First-principles data

Ag4Cu8O15F [P1] | DFT (r2SCAN) | lattice parameter a: 6.320 Å | b-axis lattice constant: 6.347 Å | lattice parameter c: 7.856 Å
In3Ga3P4Sb2 [Pmm2] | DFT (r2SCAN) | lattice parameter a: 4.160 Å | b-axis lattice constant: 4.162 Å | lattice parameter c: 17.80 Å
Pt5InBi [P4/mmm] | DFT (r2SCAN) | lattice parameter a: 4.022 Å | lattice parameter c: 7.862 Å
ordered CuBS1.5Se0.5 [C2, No. 5], P_S (site 2 of 2), sublattice concentration 1/12 | DFT (r2SCAN) | lattice parameter a: 10.45 Å | b-axis lattice constant: 5.006 Å | lattice parameter c: 5.138 Å | mean distance between the dopant and its 2 nearest neighbours: 1.955 Å | relative variation of the volume per atom: 0.286 %
Zr3Ag [Pm-3n, No. 223], Pd_Ag, x_Pd = 25% | DFT (r2SCAN) | lattice parameter a: 5.531 Å | mean distance between the dopant and its 12 nearest neighbours: 3.065 Å | relative variation of the volume per atom: -0.861 %
lanthana (La2O3) [R-3c, No. 167] | hybrid DFT (HSE06) | lattice parameter a: 6.220 Å | lattice parameter c: 15.72 Å
ilmenite-type zinc metatitanate, Cd_Zn, x_Cd = 12.5% | hybrid DFT (HSE06) | lattice parameter a: 5.092 Å | lattice parameter c: 14.03 Å | mean distance between the dopant and its 6 nearest neighbours: 2.258 Å | relative variation of the volume per atom: 1.818 %
Ba2Zn2PAsO [Cm, No. 8], Cu_Zn (site 2 of 2), sublattice concentration 1/8 | DFT (r2SCAN) | lattice parameter a: 12.29 Å | b-axis lattice constant: 3.993 Å | lattice parameter c: 7.459 Å | mean dopant–nearest-neighbour distance: 2.296 Å | relative variation of the volume per atom: 0.195 %
ordered TaW0.5Mo0.5Se4 [P1, No. 1] | r²SCAN+rVV10 | lattice parameter a: 3.384 Å | b-axis lattice constant: 5.864 Å | lattice parameter c: 13.39 Å
cassiterite (tin dioxide), Ge_O, x_Ge = 12.5% | DFT (r2SCAN) | lattice parameter a: 5.153 Å | lattice parameter c: 3.281 Å | mean distance between the dopant and its 3 nearest neighbours: 2.511 Å | relative variation of the volume per atom: 18.82 %
MgHgZnTe3 [Imm2] | DFT-PBEsol | lattice parameter a: 4.466 Å | b-axis lattice constant: 4.485 Å | lattice parameter c: 19.10 Å | density: 5.843 g/cm3 | average nearest-neighbor distance ⟨dNN⟩: 2.719 Å | average nearest-neighbor distance around Hg (CN = 4): 2.806 Å
Cr3CN [Cmcm, No. 63] | DFT-PBEsol | lattice parameter a: 2.753 Å | b-axis lattice constant: 9.114 Å | lattice parameter c: 6.817 Å | density: 7.068 g/cm3 | average nearest-neighbor distance ⟨dNN⟩: 1.950 Å | average nearest-neighbor distance around Cr (CN = 4): 1.995 Å
ordered Cd0.2Hg0.4Zn0.4Se [Imm2, No. 44] | hybrid DFT (HSE06) | lattice parameter a: 4.211 Å | b-axis lattice constant: 4.213 Å | lattice parameter c: 30.14 Å | density: 6.457 g/cm3 | average nearest-neighbor distance ⟨dNN⟩: 2.574 Å | shortest interatomic distance: 2.494 Å
La4CSe3 [P2/c, No. 13] | DFT (r2SCAN) | lattice parameter a: 7.421 Å | b-axis lattice constant: 8.504 Å | lattice parameter c: 7.223 Å | density: 6.214 g/cm3 | average nearest-neighbor distance ⟨dNN⟩: 2.811 Å | lattice angle β of the conventional cell: 109.4 °
Ti4GeN2 [Cmcm, No. 63], Sn_Ge, sublattice concentration 1/6 | DFT (r2SCAN) | lattice parameter a: 3.192 Å | b-axis lattice constant: 10.25 Å | lattice parameter c: 10.68 Å | mean distance between the dopant and its 6 nearest neighbours: 2.665 Å | relative variation of the volume per atom: 1.348 %
Ta2Pt [I4/mmm, No. 139] | DFT (r2SCAN) | lattice parameter a: 2.825 Å | lattice parameter c: 12.72 Å | density: 18.22 g/cm3 | average nearest-neighbor distance ⟨dNN⟩: 2.825 Å | shortest interatomic distance: 2.825 Å
Zr3InN [Cmcm, No. 63], P_N, sublattice concentration 1/6 | DFT (r2SCAN) | lattice parameter a: 3.451 Å | b-axis lattice constant: 11.88 Å | lattice parameter c: 9.296 Å | mean distance between the dopant and its 6 nearest neighbours: 2.495 Å | relative variation of the volume per atom: 2.783 %
hawleyite (cadmium sulphide), I_S, sublattice concentration 1/16 | DFT (r2SCAN) | lattice parameter a: 5.947 Å | mean distance between the dopant and its 4 nearest neighbours: 3.004 Å | relative variation of the volume per atom: 3.573 %
PtNiSi [P4/nmm, No. 129] | DFT (r2SCAN) | lattice parameter a: 3.554 Å | lattice parameter c: 6.002 Å | density: 12.35 g/cm3 | average nearest-neighbor distance ⟨dNN⟩: 2.321 Å | shortest interatomic distance: 2.302 Å
Au2In2SnSb [P-4m2, No. 115], Bi_Sb, sublattice concentration 1/4 | DFT (r2SCAN) | lattice parameter a: 4.739 Å | lattice parameter c: 6.689 Å | mean distance between the dopant and its 4 nearest neighbours: 2.987 Å | relative variation of the volume per atom: 0.733 %
elpasolite cesium sodium lanthanum chloride [Fm-3m, No. 225], K_Na, sublattice concentration 1/4 | DFT (r2SCAN) | lattice parameter a: 11.11 Å | mean distance between the dopant and its 6 nearest neighbours: 2.848 Å | relative variation of the volume per atom: 3.680 %
Zr2TiZn3, (101) thin film, film thickness ~12 Å, {310}-oriented with respect to the parent cubic axes | DFT-PBEsol | lattice parameter a: 3.215 Å | b-axis lattice constant: 10.29 Å | average nearest-neighbor distance ⟨dNN⟩: 2.751 Å | z_max − z_min of the atomic positions: 11.60 Å
Pb5SnSSe5 [P1, No. 1] | hybrid DFT (HSE06) | lattice parameter a: 4.322 Å | b-axis lattice constant: 8.664 Å | lattice parameter c: 9.733 Å
MoPd8 [I4/mmm, No. 139] | DFT (r2SCAN) | lattice parameter a: 8.263 Å | lattice parameter c: 3.919 Å | density: 11.76 g/cm3 | average nearest-neighbor distance ⟨dNN⟩: 2.697 Å | average nearest-neighbor distance around Pd (CN = 12): 2.765 Å
ordered Mg0.5Zn0.5Ag [Fm-3m, No. 225], Ca_Mg, sublattice concentration 1/8 | DFT (r2SCAN) | lattice parameter a: 6.471 Å | mean distance between the dopant and its 8 nearest neighbours: 2.921 Å | relative variation of the volume per atom: 2.312 %
antimony sulfoiodide (SbSI) [C2/m, No. 12] | r²SCAN+D3(BJ) | lattice parameter a: 12.69 Å | b-axis lattice constant: 4.074 Å | lattice parameter c: 8.913 Å
Sc2Ni2Zn, (010) film, about 8 Å thick (on the ordered crystal's own axes) | DFT-PBEsol | lattice parameter a: 4.056 Å | b-axis lattice constant: 7.404 Å | average nearest-neighbor distance ⟨dNN⟩: 2.407 Å | z_max − z_min of the atomic positions: 7.039 Å
D024 ZrPt3 [P63/mmc, No. 194] | DFT (r2SCAN) | lattice parameter a: 5.688 Å | lattice parameter c: 9.296 Å | density: 17.25 g/cm3 | average nearest-neighbor distance ⟨dNN⟩: 2.818 Å | shortest interatomic distance: 2.784 Å [measured: a = 5.624, c = 9.213 Å (Ni3Ti type (D0_24))]
RhNiSi2 [P4mm, No. 99] | DFT (r2SCAN) | lattice parameter a: 3.176 Å | lattice parameter c: 4.914 Å
TiV2Mn [Immm, No. 71] | DFT (r2SCAN) | lattice parameter a: 2.944 Å | b-axis lattice constant: 4.156 Å | lattice parameter c: 8.615 Å | density: 6.449 g/cm3 | average nearest-neighbor distance ⟨dNN⟩: 2.499 Å | average nearest-neighbor distance around Ti (CN = 14): 2.754 Å
BaRhPt2Ga4 [R-3m, No. 166] | DFT (r2SCAN) | lattice parameter a: 4.266 Å | lattice parameter c: 29.21 Å
rock-salt gallium nitride [Fm-3m, No. 225], Mo_Ga, sublattice concentration 1/27 | DFT (r2SCAN) | lattice parameter a: 4.230 Å | mean distance between the dopant and its 6 nearest neighbours: 2.179 Å | relative variation of the volume per atom: 0.949 %